Calculations on Mg14W14N28H (P-6) with r2SCAN yield a formation energy of -1.00 eV/atom. Calculations on the (10$\bar{1}$0) face of wurtzite BeO (P6$_3$mc) with r2SCAN+U yield an ionization energy of 7.35 eV. Calculations on ZnNi$_2$Ge$_3$ (R$\bar{3}$m) with r2SCAN yield a formation energy of -0.17 eV/atom. With r2SCAN, we obtain for Bi$_5$La$_3$O$_{12}$ (I$\bar{4}$3m) a bulk modulus of 56 GPa. With r2SCAN, we obtain for BiAl3Au2 (P-3m1, #164) a density of 9.04 g/cm³, an energy above competing phases of 18 meV/atom, a cohesive energy of 3.68 eV/atom and a states at Fermi level of 0.32 per eV per atom. With r2SCAN+rVV10, we obtain for Bi$_4$Sn$_2$Ti$_{12}$KSb$_8$ (P6/mmm) a shear modulus of 23 GPa and a Young's modulus of 61 GPa. Calculations on CaO$_2$ (I4/mcm) with HSE06 yield a calculated least direct gap of 5.26 eV. With r2SCAN+rVV10, we obtain for HfSr$_2$Te$_4$ (Pbam) a density of 5.92 g/cm³, an energy above competing phases of 86 meV/atom and a cohesive energy of 4.44 eV/atom. Calculations on CsAsSeS5 (Pmn21) with r2SCAN+rVV10 yield a mean surface energy of the equilibrium shape of 0.17 J/m² and a flatness of the equilibrium shape of 1.07. Calculations on PbBa$_2$O$_4$ (Pbam) with PBEsol yield a volume of 17.5 Å³/atom. When PbBa2O4 (I4/mmm) is measured, the volume is 17.53 Å³/atom (diffraction). Calculations on α-MnS (Fm-3m) with r2SCAN yield a mean linear thermal expansion at 300 K in the full quasi-harmonic approximation by r2SCAN of 15.7 10⁻⁶/K and a share of the positive part of the expansion at 300 K that modes with a negative Grüneisen parameter cancel, by r2SCAN of 0.00 %. Calculations on LiGe$_6$BF$_{10}$N$_6$ (P2$_1$) with a fit to the RPA's screening (on r2SCAN's bands) yield an inverse range of the screening of 1.29 Å⁻¹. With r2SCAN, we obtain for Ru$_2$SrAs$_2$ (I4/mmm) a formation energy of -0.77 eV/atom. Calculations on MoSb3 (Cmce) with r2SCAN+D4 yield a net magnetic moment of 0.00 μB/atom. Calculations on TcZrN$_3$ (Cmcm) with r2SCAN yield a formation energy of -0.76 eV/atom. With r2SCAN, we obtain for the (110) face of MgCu$_6$O$_8$ (Fm$\bar{3}$m) a work function of 5.62 eV.